DFT results

Within vdW-DF2, Al3N4Sc (space group Pm) (+3% isotropic strain within the (100) plane) is found to have a volume of 12.4 Å³ per atom.

Al2Se4Zn (space group P-42m) (uniaxial [110] strain of +1.5%, laterally clamped) was studied in DFT-r2SCAN (remark: without LO-TO splitting), where its highest zone-center phonon frequency equals 402 cm⁻¹.

Within PBEsol+D3(BJ), AlGaIn2O6 (space group P-6m2) is found to have a formation energy of -2.11 eV per atom.

Within DFT-PBEsol, Cd4HgSe5 (space group R3m) is found to have a lowest optical phonon at the zone centre (negative if imaginary) of 19.86 cm⁻¹.

Br5Cs2IZr (space group I4mm) (ε_biax = +1.6% in the (100) plane, all other strains zero) was studied in DFT-PBEsol, where its energy relative to the unstrained cell equals 1.382 meV/atom and its mean in-plane stress, positive in tension equals 0.356 GPa.

Within PET-OMAD-S (machine-learned potential), As2CdMgSb2Si2 (space group C2) is found to have a volume of 26.5 Å³ per atom.

Within PBE0-1/3, AgAs2Ba2Li (space group P-6m2) is found to have a calculated smallest direct gap of 2.211 eV.

Within WC, Ba4Ag (space group Pm-3m) is found to have a volume of 54.6 Å³ per atom.

Within DFT-r2SCAN, Ga3AlP2As2 (space group P3m1) (+1.6% uniaxial strain along [1-100]) (remark: without LO-TO splitting) is found to have a highest zone-center phonon frequency of 418 cm⁻¹.

Within DFT-HSE06, CdIn2SiN4 (space group I-42m) (at 10 GPa) is found to have a lattice constant a of 4.833 Å, a lattice constant c of 8.767 Å, a density of 6.912 g/cm³, a mean distance to the nearest neighbour of 1.888 Å, a shortest distance from N to its first shell of neighbours of 1.732 Å and a longest distance from N to its first shell of neighbours of 1.732 Å.

Within DFT-PBEsol, AsGa3In3P3Sb2 (space group Cm) is found to have a shear modulus (Hill average) of 31.65 GPa, a Young's modulus (Hill average) of 80.72 GPa, a highest zone-centre vibration of the computed cell of 336.7 cm⁻¹, an energy of mixing from In3Ga3Sb2P4 and In3Ga3Sb2As4 in the Cm structure of 1.363 meV/atom, a Poisson's ratio (Hill average) of 0.275 and a Vickers hardness (empirical estimate) of 4.780 GPa.

Sr2NiCuSb2 (space group P-6m2) (+2.4% biaxial strain in the (0001) plane) was studied in WC, where its density of states within about 0.2 eV of the Fermi level equals 0.707 states/eV per atom.

Cd3MgSeTe3 (space group Pmm2) (uniaxially strained by +1% along [010]) was studied in DFT-HSE06, where its calculated smallest direct gap equals 1.750 eV.

Within WC, 2H-AlCuO2 (space group P63/mmc) (-3.6% isotropic strain within the (11-20) plane) is found to have a volume of 9.5 Å³ per atom. As measured, unstrained AlCuO2 (P63/mmc) has a volume of 9.99 Å³/atom (diffraction).

NbW3Si8 (space group Pmmm) was studied in MACE-MPA-0 (machine-learned potential), where its formation energy equals -0.39 eV per atom.

NiAs-type PtSn (space group P63/mmc) was studied in DFT-r2SCAN, where its lattice constant a equals 4.142 Å, its lattice constant c equals 5.465 Å, its density equals 12.84 g/cm³, its mean distance to the nearest neighbour equals 2.743 Å and its mean distance from Sn to its 6 nearest neighbours equals 2.754 Å. As measured, PtSn (P63/mmc) has a = 4.101, c = 5.441 Å (diffraction) and a density of 13.18 g/cm³ (niggliite, nickeline group).

Within PET-OMAD-S (machine-learned potential), AgPSe (space group Pnma) is found to have a lowest optical phonon at the zone centre (negative if imaginary) of 17.83 cm⁻¹.

Al2As4B3Sb (space group R3m) was studied in r2SCAN+SOC, where its volume equals 18.2 Å³ per atom.

Within DFT-r2SCAN, O2Sc (space group P-1) (uniaxially strained by +1% along [001]) is found to have a volume of 11.0 Å³ per atom.

Hf2CSe (space group R3m) was studied in TM, where its volume equals 15.5 Å³ per atom.

Cl6LiNa2Rh (space group R3) was studied in DFT-PBEsol, where its elastic constant C33 equals 21.27 GPa, its elastic constant C44 equals 6.03 GPa, its Poisson's ratio (Hill average) equals 0.266, its longitudinal speed of sound in a polycrystal equals 3.250 km/s, its transverse speed of sound in a polycrystal equals 1.835 km/s and its elastic Debye temperature equals 211.9 K.

Within DFT-HSE06, Li2Rb2SeTe (space group Imma) is found to have a formation energy of -1.24 eV per atom.

Be2ZnHgS4 (space group P-42m) (-1% biaxial strain in the (001) plane) was studied in DFT (LDA), where its volume equals 17.2 Å³ per atom.

SmYO2Br2 (space group Imma) was studied in HSE06+D3(BJ), where its largest spin moment on one atom equals 4.905 μB.

Within DFT-r2SCAN, Bi2O8SbV (space group I-4) (under an applied pressure of 10 GPa) is found to have a lowest optical phonon at the zone centre (negative if imaginary) of 64.75 cm⁻¹, a mean electronic relative permittivity of 6.075, a long-wavelength refractive index (mean over directions) of 2.465 and a birefringence (extraordinary less ordinary index) of -0.097.

Within SCAN, Ca2PtAu (space group P4/mmm) is found to have a mean Fermi velocity of 6.907 10⁵ m/s.

Within DFT-PBEsol, CuMg2Sc2 (space group I4/mmm) is found to have an elastic constant C33 of 60.19 GPa, an elastic constant C44 of 52.89 GPa, a Poisson's ratio (Hill average) of 0.281, a longitudinal speed of sound in a polycrystal of 5.373 km/s, a transverse speed of sound in a polycrystal of 2.965 km/s and an elastic Debye temperature of 360.9 K.

PdZn3 (space group P63/mmc) was studied in DFT (LDA), where its density of states within about 0.2 eV of the Fermi level equals 0.291 states/eV per atom.

F6NS2Sb (space group C2/m) (under an applied pressure of 3 GPa) was studied in rVV10, where its calculated band gap equals 2.18 eV.

Within DFT-PBEsol, AuCsF5 (space group C2/m) is found to have an elastic Debye temperature of 164.4 K.

Within DFT-r2SCAN, LiNbO3-type MgO3Ti is found to have a calculated band gap of 3.89 eV. In the lab, MgO3Ti (R-3) shows a band gap of 3.7 eV (298 K).

Within DFT (LDA), C2Ge2Pb5Sn (space group R3m) (remark: doubtful: it includes the strain energy of another functional's geometry) is found to have a formation energy of 0.87 eV per atom.